| crystal | space group | case | measured | functional | remark | result |
|---|---|---|---|---|---|---|
| BaSSe2 | #113 | - | - | DFT (r2SCAN) | - | shear modulus 19 GPa; Young's modulus 48 GPa |
| LuPdGa2 | Cmcm | - | - | DFT-PBEsol | - | magnetic moment 0.00 μB per atom |
| Ir16Si15As | Cm | - | - | DFT (r2SCAN) | - | formation energy -0.70 eV per atom |
| Ag4Cu4Sr3 | #71 | - | - | DFT (r2SCAN) | - | formation energy -0.09 eV per atom |
| manganese tetraphosphide (MnP4) | #15 | - | MnP4 (P-1): volume 14.61 Å³/atom (diffraction) | DFT (r2SCAN) | - | volume 14.9 Å³ per atom |
| Al3NiSc3Si2 | #189 | - | - | DFT (r2SCAN) | - | bulk modulus 114 GPa |
| Fe5Mo5NaO30Sr9 | #5 | - | - | r²SCAN+U | - | density 5.56 g/cm³; energy above competing phases 20 meV/atom |
| As3Dy4S | #139 | - | - | RPBE | - | adsorption energy of N by RPBE 0.77 eV |
| PtSnSi | F-43m | - | - | DFT (r2SCAN) | - | shear modulus 19 GPa; Young's modulus 53 GPa |
| (001) AlSr4Zn3 surface | #25 | - | - | DFT (r2SCAN) | - | surface energy 0.39 J/m² |
| Sc4Sb3S | Cmmm | - | - | r²SCAN+rVV10 | - | volume 23.2 Å³ per atom |
| Mg2HgTe3 | Cc | - | - | r²SCAN+rVV10 | - | volume 33.8 Å³ per atom |
| (110) O4VW surface | #60 | - | - | DFT (r2SCAN) | - | work function 4.79 eV |
| Al4Bi2Mn13O28Si2 | #12 | - | - | r²SCAN+U | the magnetic order is undecided | largest atomic moment 4.29 μB; magnetisation 0.10 T; lead of parallel spins over the best other order -47 meV per magnetic atom |
| AsGdTe | #62 | - | - | r²SCAN+rVV10 | - | shear modulus 47 GPa; Young's modulus 116 GPa |
| (103) tetragonal As2BaNi2 surface | #139 | no spin | - | DFT (r2SCAN) | - | work function 3.56 eV |